Calculations on HfZrTi2Si4Ge4 [P2, no. 3] with PET-OMat-S (machine-learned potential) yield a formation enthalpy of -0.5 eV/atom.

Calculations on TaWS4 [Pmma] with optB88-vdW (remark: doubtful: it includes the strain energy of another functional's geometry) yield a formation enthalpy of -1.1 eV/atom.

With DFT (PBE), we obtain for MgZn5O6 [C2, no. 5] a formation enthalpy of -1.6 eV/atom.

Calculations on an ultrathin sheet of TiSnTaS6 [R3, no. 146] (1-layer) with rev-vdW-DF2 yield a formation enthalpy of -0.9 eV/atom.

With rVV10, we obtain for SnGeTe3 [P21/c, no. 14] a formation enthalpy of -0.1 eV/atom.

Calculations on a sheet of Sn3GeTe2S2Se4 with DFT (PBE) (remark: doubtful: it includes the strain energy of another functional's geometry) yield a formation enthalpy of -0.2 eV/atom.

With MACE-MPA-0 (machine-learned potential), we obtain for Nb3Co8 [C2/m] a formation enthalpy of -0.1 eV/atom.

Calculations on an ultrathin sheet of Bi2Sb2SeTe5 [C2/m, no. 12] (1-layer) with rev-vdW-DF2 yield a formation enthalpy of -0.1 eV/atom.

With DFT (PBE), we obtain for PbSbO2Br [I4mm] a formation enthalpy of -1.2 eV/atom.

Calculations on Li8Na4HgPb3 [Pm-3m, no. 221] with RPBE (remark: doubtful: it includes the strain energy of another functional's geometry) yield a formation enthalpy of -0.3 eV/atom.

With DFT (PBEsol), we obtain for LiCdPtSn [F-43m, no. 216] a formation enthalpy of -0.5 eV/atom.

Calculations on an ultrathin sheet of BiSbSTe2 [R3m, no. 160] (1-layer) with revPBE+D3 yield a formation enthalpy of -0.1 eV/atom.

Calculations on InGaBP3 [P3m1, no. 156] with DFT (PBEsol) yield a formation enthalpy of 0.0 eV/atom.

With PBEsol+D3(BJ), we obtain for InSbSe3 [R3m] a formation enthalpy of -0.4 eV/atom.

Calculations on AuGaGeSe4 [I-4] with PBE+D3(BJ) (remark: doubtful: it includes the strain energy of another functional's geometry) yield a formation enthalpy of -0.3 eV/atom.

With SevenNet-0 (machine-learned potential), we obtain for Mg3CdSnSiO8 [R3m, no. 160] a formation enthalpy of -2.2 eV/atom.

Calculations on Zn2Al5 [C2/m, no. 12] with SevenNet-0 (machine-learned potential) yield a formation enthalpy of 0.0 eV/atom.

With r2SCAN meta-GGA, we obtain for Li2HCl [R-3m] a formation enthalpy of -1.2 eV/atom.

Calculations on an ultrathin sheet of BiAs2SbSe3Te3 with SevenNet-0+D3(BJ) (machine-learned potential) yield a formation enthalpy of -0.1 eV/atom.

Measurements on LaAl3 (P63/mmc) find a formation enthalpy of -176 kJ/mol (powder, direct calorimetry). With r²SCAN+D3(BJ), we obtain for D019 LaAl3 (remark: doubtful: it includes the strain energy of another functional's geometry) a formation enthalpy of -0.5 eV/atom.

With PBE+D3(BJ), we obtain for a sheet of Ga3Te2Se [C2/m] (1 layer) a formation enthalpy of -0.3 eV/atom.

Calculations on Ag2CuSn [Pm] with optB88-vdW (remark: doubtful: it includes the strain energy of another functional's geometry) yield a formation enthalpy of 0.2 eV/atom.

Calculations on Si5C3 [P-43m, no. 215] with PET-OMat-S (machine-learned potential) yield a formation enthalpy of 0.1 eV/atom.

With DFT (PBEsol), we obtain for an ultrathin sheet of Ta3Te2S4 a formation enthalpy of -0.8 eV/atom.